1. Ca2ZnGe2O7 (P-421m): rigid-ion Morse (force field) mean atomic volume 14 A^3/atom; vs measured: volume = 13.66 Å³/atom (diffraction)
2. NiPd2Fe (P4/mmm), +1% biaxial strain in the (001) plane: GGA-PBEsol near-Fermi-level density of states (DOS, window half-width ≈ 0.2 eV) 0.848 states/eV per atom, Fermi velocity averaged over the Fermi surface 2.786 10⁵ m/s, spin polarization around the Fermi energy -65.79 %, largest on-site spin moment 3.152 Bohr magnetons, magnetocrystalline anisotropy energy (positive for an easy axis) -0.051 meV per atom, uniaxial magnetocrystalline anisotropy constant K_u (positive for easy axis) -0.629 MJ/m³
3. V5Se4 (I4/m), +1.5% biaxial strain in the (001) plane: GGA-PBEsol mean atomic volume 16 A^3/atom
4. ZrRe3S5Te3 (P3m1): DFT-LDA (remark: doubtful: it includes the strain energy of another functional's geometry) formation energy from the elements -0.5 eV atom⁻¹
5. SrPbCl6 (R-3m): r2SCAN+rVV10 CBM effective mass 0.33 mₑ
6. Hf3ScGe4Sb4 (Amm2): PET-OMat-S (machine-learned potential) mean atomic volume 21 A^3/atom
7. Ti3Nb3Pb2 (R32): MS0 R(589 nm) 56.74 %, refractive index at 589 nm 3.172, optical extinction coefficient at a wavelength of 589 nm 3.453, refractive index at 193 nm 1.873, optical extinction coefficient at a wavelength of 193 nm 2.384
8. InSbH6 (Fm-3m): TASK near-Fermi-level density of states (DOS, window half-width ≈ 0.2 eV) 0.106 states/eV per atom
9. Cd2SeO (P-4m2): HSE06 hybrid DFT formation energy from the elements -0.8 eV atom⁻¹
10. GeSi5 (P2/c), biaxial ε_∥ = +2%, (001) plane: GFN1-xTB (tight binding) E(ε) − E(0) 6.756 meV per atom, direction-averaged in-plane stress σ_ip (positive for tension) 2.353 GPa
11. CaYPd5AsP (P4mm): MACE-MPA-0 (machine-learned potential) (remark: without LO-TO splitting) highest optical phonon frequency at Γ 288 1/cm
12. C10H10Cl2CdN6O2 (P-1), biaxial ε_∥ = +2.4%, (001) plane: rVV10 (remark: doubtful) CBM effective mass 3.84 mₑ
13. BeZn2Se2Te (P3m1), +2.25% (10-10) biaxial strain, out-of-plane dimension fixed: HSE06 hybrid DFT mean nearest-neighbour distance 2.417 angstrom, smallest first-neighbour distance of tellurium 2.474 angstrom, longest Te bond length in the first coordination shell 2.693 angstrom
14. AgNCO (P21/m), at p = 1.5 GPa: HSE06+D3 mean atomic volume 15 A^3/atom; vs measured: AgNCO (P21/m) at ambient pressure: volume = 14.89 Å³/atom (diffraction)
15. AlSnO3 (P-31m): AM05 (remark: doubtful: it includes the strain energy of another functional's geometry) formation energy from the elements -2.1 eV atom⁻¹
16. Sc4CuAuAg6 (I4mm): vdW-DF3-opt1 near-Fermi-level density of states (DOS, window half-width ≈ 0.4 eV) 0.383 states/eV per atom
17. BiN2F5 (Immm): HSE06+D3 mass density 3.747 g/cm³, mean nearest-neighbour distance 1.765 angstrom, a-axis lattice constant 4.272 angstrom, average of the 6 shortest interatomic distances from the Bi site 2.016 angstrom
18. Ca2Ti2SnO8 (C2/m), +1.5% uniaxial strain parallel to [001]: HSE06 hybrid DFT a-axis lattice constant 11.24 angstrom, lattice parameter b 6.049 angstrom, c-axis lattice parameter 5.309 angstrom, mass density 4.178 g/cm³, mean nearest-neighbour distance 2.012 angstrom, smallest first-neighbour distance of titanium 1.884 angstrom
19. GdBi2O4Cl (P4/mmm), biaxial ε_∥ = -2%, (001) plane: GGA-PBEsol largest on-site spin moment 6.810 Bohr magnetons, E(ε) − E(0) 10.35 meV per atom, direction-averaged in-plane stress σ_ip (positive for tension) -5.111 GPa
20. Na3TaSe4 (I-42m): GGA-PBEsol formation energy from the elements -0.9 eV atom⁻¹
21. WMoS3Te, free-standing 2D crystal, both in-plane lattice constants changed by +3.2%: Stillinger-Weber (force field) E(ε) − E(0) 22.53 meV per atom, mean in-plane stress (σ_xx + σ_yy)/2 (negative in compression) 3.459 N/m
22. Ba2SnGeO6 (P4/mmm), biaxial ε_∥ = +2.4%, (001) plane: rigid-ion Morse (force field) mean atomic volume 13 A^3/atom
23. ZnCdSi2As4 (I-4): r2SCAN meta-GGA hole eff. mass (directional harmonic avg.) 0.203 mₑ
24. LaCoAl6 (P4/mmm), in the LaCoGa6 lattice: HSE06 hybrid DFT K_0 101 GPa